{"compound": "SnCoCl6", "space_group": "R-3, rhombohedral", "method": "vdW-DF-cx", "net magnetization [μ_B/atom]": 0.38}
{"compound": "RhCrV2Ta2", "space_group": "Pm, monoclinic", "method": "DFT-HSE06", "calculated E_gap [eV]": 0.00}
{"compound": "zinc-blende SiGe", "system": "uniaxially strained by -1% along [001]", "method": "DFT-HSE06", "average volume per atom [Å^3/atom]": 21.2}
{"compound": "CoPt4", "space_group": "I4/mmm", "system": "spins ferromagnetic", "method": "LDA+SOC", "N(E) within ~0.4 eV of EF [states/eV per atom]": 1.308, "maximum site-projected spin moment [μB]": 1.774, "maximum absolute m_orb over all atomic sites [μB]": 0.060}
{"compound": "In2YRbBr6", "space_group": "R3, rhombohedral", "method": "DD-r2SCANH", "calculated E_gap [eV]": 5.15}
{"compound": "antimony selenide bromide", "space_group": "P3m1, trigonal", "method": "rev-vdW-DF2", "median optical excitation energy [eV]": 3.243}
{"compound": "C16H12N8Se2", "space_group": "P-1", "method": "HSE06+D3", "remark": "doubtful", "effective mass of electrons [m_0]": 5.10}
{"compound": "Pd3PtMg2", "space_group": "Cmmm, orthorhombic", "system": "+2.25% biaxial strain parallel to (001), zero out-of-plane strain", "method": "r2SCAN+SOC", "N(E) within ~0.2 eV of EF [states/eV per atom]": 0.429, "energy difference ΔE with respect to the unstrained lattice [meV/atom]": 13.36, "average of the two in-plane principal stresses (tension taken as positive) [GPa]": 5.844}
{"compound": "VSrO2H", "space_group": "P4/mmm, tetragonal", "method": "GAM", "calculated E_gap [eV]": 0.00}
{"compound": "Al2Co4FeCr", "space_group": "R-3m, rhombohedral", "method": "SevenNet-0 (machine-learned potential)", "ΔEf [eV atom⁻¹]": -0.37}
{"compound": "GeSi12C", "space_group": "R3m, rhombohedral", "system": "(0001) in-plane biaxial strain of +0.5%", "method": "DFT-r2SCAN", "average volume per atom [Å^3/atom]": 19.1}
{"compound": "BiIn4Au5", "space_group": "P3m1, trigonal", "method": "PET-OMAD-S (machine-learned potential)", "ΔEf [eV atom⁻¹]": -0.09}
{"compound": "InAg6Mg5", "space_group": "Immm, orthorhombic", "method": "DFT-HSE06", "average volume per atom [Å^3/atom]": 18.6}
{"compound": "bismuth triselenide", "space_group": "P31c, trigonal", "method": "DFT-r2SCAN", "average volume per atom [Å^3/atom]": 30.8, "measured": "Bi2Se3 (R-3m): volume = 28.38 Å³/atom (diffraction)"}
{"compound": "SrCsP", "space_group": "P4/nmm, tetragonal", "method": "DFT-PBEsol", "B0 [GPa]": 21}
{"compound": "Al4CuCo3", "space_group": "P4/mmm, tetragonal", "method": "DFT-PBEsol", "average volume per atom [Å^3/atom]": 11.6}
{"compound": "AgIrS4", "space_group": "P2/m, monoclinic", "method": "DFT-HSE06", "calculated minimum vertical band gap [eV]": 1.087}
{"compound": "Pb2Cd2SbPAs2", "space_group": "P1, triclinic", "system": "at the lattice parameters of Mg2Pb2SbPAs2", "method": "DFT-PBEsol", "N(E) within ~0.4 eV of EF [states/eV per atom]": 0.158}
{"compound": "Ge3Si2C", "space_group": "P3m1, trigonal", "system": "(10-10) in-plane biaxial strain of -2%", "method": "PET-OMAD-S (machine-learned potential)", "average volume per atom [Å^3/atom]": 17.5}
{"compound": "Al2Ag2NiRhTi2", "space_group": "P-4m2, tetragonal", "method": "DFT-PBEsol", "average volume per atom [Å^3/atom]": 14.6}
{"compound": "Ga3Co4Ti", "space_group": "Pmmm, orthorhombic", "method": "MACE-MPA-0 (machine-learned potential)", "lowest zone-centre optic mode frequency (negative when imaginary) [cm⁻¹]": 104.9}
{"compound": "Ni3CuS4", "space_group": "P-43m, cubic", "method": "PBEsol+SOC", "N(E) within ~0.2 eV of EF [states/eV per atom]": 0.932}
{"compound": "TlF", "space_group": "Fm-3m", "method": "DFT (LDA)", "harmonic mean of the directional hole effective masses [m_0]": 0.346}
{"compound": "C6H5NO3", "space_group": "P2_1/m, monoclinic", "system": "P = 1 GPa", "method": "rVV10", "harmonic mean of the directional hole effective masses [m_0]": 2.245}